| crystal | symmetry | case | functional | remark | calculated minimum direct band gap [eV] | lab value |
|---|---|---|---|---|---|---|
| alpha′-gallium(III) sulfide | Cc | - | HSEsol | - | 2.95 | band gap 3.05 eV (monoclinic, single crystal, 300 K, thermoreflectance) |
| SrMgSnSe4 | Fdd2 | - | r²SCAN0 | - | 3.91 | - |
| TlInP2Se6 | P-1 | at the r2SCAN+rVV10 geometry | G0W0@r²SCAN | - | 2.61 | - |
| BaSn2S5 | Pccn | at the r2SCAN+rVV10 geometry | G0W0@PBE | - | 2.62 | - |
| monoclinic B2S3 | P21/c | - | DFT (PBE) | it relaxed far from the starting structure | 2.58 | - |
| Ca2Mg5Si8O22(OH)2 | C2/m | - | r²SCANh | - | 6.73 | - |
| tetragonal bismuth oxybromide | - | at the r2SCAN+rVV10 geometry | QSGW | - | 4.41 | smallest direct gap 3.0 eV (293 K, optical absorption) |
| CASN (CaAlSiN3) | Cc | geometry optimized with r2SCAN | G0W0@PBE | - | 5.45 | CaAlSiN3 (orthorhombic, Cmc21): band gap 4.91 eV |
| ZnAl2O4 spinel | Fd-3m | - | DFT-LDA | - | 4.26 | - |
| ZnSc2S4 | Fd-3m | on the r2SCAN structure | r²SCAN0 | - | 2.51 | band gap 2.07 eV (powder, diffuse reflectance) |
| Cs2AgVS4 | Fddd | at the r2SCAN+rVV10 geometry | r²SCAN0 | - | 3.49 | - |
| RbPSe6 | Pca21 | - | optB88-vdW | - | 1.63 | - |
| potassium metavanadate (KVO3) | Pbcm | - | r²SCAN+D4 | - | 3.46 | band gap 3.1 eV (powder, 295 K, diffuse reflectance) |
| sodium trititanate (Na2Ti3O7) | P21/m | geometry optimized with r2SCAN | r²SCAN0 | - | 5.92 | optical gap 3.7 eV (pristine, undoped, UV-vis diffuse reflectance) |
| Cu3PS4 | Pmn21 | - | optB86b-vdW | - | 1.02 | - |
| NbS2Cl2 | C2/m | at the r2SCAN+rVV10 geometry | LC-ωPBE | - | 7.47 | - |
| Sr5Nb4O15 | P-3c1 | - | r²SCAN+rVV10 | - | 3.45 | band gap 4.04 eV (powder, diffuse reflectance onset) |
| Ba2SmInTe5 | Cmc21 | - | DFT (PBEsol) | 4f levels left out | 0.58 | - |
| galena (lead sulfide) | - | - | MS2 | - | 0.47 | smallest direct gap 0.41 eV (rocksalt, 300 K) |
| B3 aluminum phosphide | - | geometry optimized with r2SCAN | DD-r²SCANH | - | 4.61 | smallest direct gap 3.6 eV (298 K) |
| zero-dimensional perovskite tetracesium lead hexabromide | - | - | vdW-DF3-opt2 | - | 3.74 | optical gap 3.9 eV (Pb2+ A-band transition energy) |
| defect chalcopyrite zinc indium telluride | - | - | r²SCAN+rVV10, corrected for spin-orbit coupling | - | 1.10 | smallest direct gap 1.87 eV (reflectivity) |
| BaCuSeF | P4/nmm | - | PBE0 | - | 3.30 | band gap 3.0 eV (P4/nmm, 298 K, bulk, undoped) |
| antifluorite potassium telluride | - | at the r2SCAN+rVV10 geometry | G0W0@HSE06 | - | 4.25 | - |
| orthorhombic cesium lead bromide | - | at the r2SCAN+rVV10 geometry | G0W0@HSE06 | - | 3.79 | - |
| chalcopyrite AgGaS2 | I-42d | - | PBE+D3 | - | 1.04 | band gap 2.75 eV (chalcopyrite) |
| monoclinic lithium zirconate | C2/c | - | r²SCAN0 | - | 6.76 | smallest direct gap 5.5 eV (powder, UV-vis diffuse reflectance) |
| ilmenite NiTiO3 | R-3 | - | HSE06+D3 | D3 may have made this false | 4.38 | - |
| olivine-type Mg2GeSe4 | - | - | HSE06+D3 | - | 2.53 | band gap 2.02 eV (orthorhombic, single crystal) |
| Cs2HgSe2 | Pbam | on the r2SCAN+rVV10 structure | DD-RSH-CAM with spin-orbit coupling | - | 3.84 | optical gap 3.0 eV (at an unstated temperature, by diffuse reflectance, on a powder) |
| Ba2SmInSe5 | Cmc21 | at the r2SCAN+rVV10 geometry | G0W0@PBE | 4f levels left out | 2.17 | - |
| zirconium trisulfide (ZrS3) | P21/m | - | PBE0 | - | 2.70 | smallest direct gap 2.57 eV (ZrSe3 type, single crystal, E perpendicular to b, optical absorption) |